| crystal | space group | case | method | remark | result | observed |
|---|---|---|---|---|---|---|
| lithium iron nitride | Ibam | (121) slab | r2SCAN meta-GGA | - | E_surf 0.94 J/m2 | - |
| Cr3Mo13 | Amm2 | - | r2SCAN meta-GGA | - | density 9.64 g/cm³; formation energy ΔEcp relative to the most competing phases 88 meV/atom; atomisation energy per atom 5.14 eV per atom; density of states at the Fermi level 0.41 per eV per atom | - |
| trititanium pentoxide | Cmcm | (110) slab | r2SCAN meta-GGA | - | WF 3.43 eV | - |
| ZrSc8N6 | R-3 | temperature: 1600 | PET-MAD | - | difference between the highest and lowest coefficients of linear thermal expansion along the lattice axes over 300–1600 K, from molecular dynamics with a universal machine-learning interatomic potential 2.5 10⁻⁶/K | - |
| Sn3Sb4 | R-3m | (01-15) slab | RPBE | - | WF 4.10 eV | - |
| CrO5P | P4/n | - | HSE06 hybrid DFT | - | calculated minimum vertical gap between the valence and conduction bands 3.41 eV | - |
| Co2MnNb | Fm-3m | - | r2SCAN meta-GGA | - | average volume per atom 13.3 Å^3/atom | - |
| AlNi3Sc3 | Cmcm | - | r2SCAN meta-GGA | - | magnetic moment 0.00 Bohr magnetons per atom | - |
| PtBaGe3 | I4mm | (110) slab | r2SCAN meta-GGA | - | WF 3.61 eV | - |
| Fe2GdGeC | Cmcm | - | r2SCAN meta-GGA | - | elastic shear modulus 76 GPa; Young's modulus (Y) 192 GPa | - |
| Ag6CdBr8 | Fm-3m | - | r2SCAN+rVV10 | - | average volume per atom 25.0 Å^3/atom | - |
| BaCaSn | Pnma | - | evGW0 from r2SCAN | - | minimum vertical QP gap in eigenvalue-only self-consistent GW with fixed W (evGW0) 0.86 eV | - |
| InZn4Cu15 | P4/mmm | (113) slab | r2SCAN meta-GGA | - | E_surf 1.43 J/m2 | - |
| Al2ZnGeN4 | I-42m | - | r2SCAN meta-GGA | - | bulk modulus B0 200 GPa | - |
| zinc-blende indium bismuthide | - | (110) slab | RPBE | on (110), C next to In, O to Bi and In | dissociative adsorption barrier of gas-phase CO2 (RPBE) 2.082 eV; RPBE energy of the CO2 dissociation transition state relative to the gas-phase molecule and clean surface 2.08 eV | - |
| InMg2SbN4 | Pmn2_1 | B in an interstitial position | r2SCAN meta-GGA | - | ΔV on adding one B atom 23.6 Å^3; change in total magnetic moment of the cell on adding one B atom 0.00 μ_B | - |
| In4CdAs4S | R3m | (11-20) slab | r2SCAN meta-GGA | - | IP 5.22 eV | - |
| Tl2CN2 | P-1 | - | HSE06 hybrid DFT | - | calculated band gap Eg 2.11 eV | - |
| defect chalcopyrite CdAl2S4 | I-4 | (100) surface | r2SCAN meta-GGA | - | IP 6.64 eV | - |
| fluorite-type nickel disilicide | - | - | DFT-LDA | - | average volume per atom 12.8 Å^3/atom | volume = 13.17 Å³/atom (diffraction) |
| Mn5Si3-type Zr5Si3 | P6_3/mcm | - | r2SCAN meta-GGA | - | bulk modulus B0 133 GPa | - |
| Zn2Ti3O | P4_132 | (221) slab | r2SCAN meta-GGA | on the Zn side of (221), with the saddle 0.29 eV below the gas | kinetic barrier to dissociative adsorption of H2 gas with the r2SCAN meta-GGA 0 eV | - |
| TaScC | P-3m1 | - | r2SCAN meta-GGA | - | bulk modulus B0 146 GPa | - |
| Pd10Ba2H | Cmm2 | - | r2SCAN meta-GGA | - | E_f -0.36 eV per atom | - |